Simulation summary

At the DFT-PBE level, trisilicon tetranitride (Si₃N₄) (No. 220) (constrained to the Ge₃N₄ lattice) (remark: without LO-TO splitting) shows a top zone-centre optical mode of 715 cm⁻¹. In experiments on unstrained Si3N4 (P63/m), the highest zone-centre phonon is 1047 cm⁻¹ (Raman).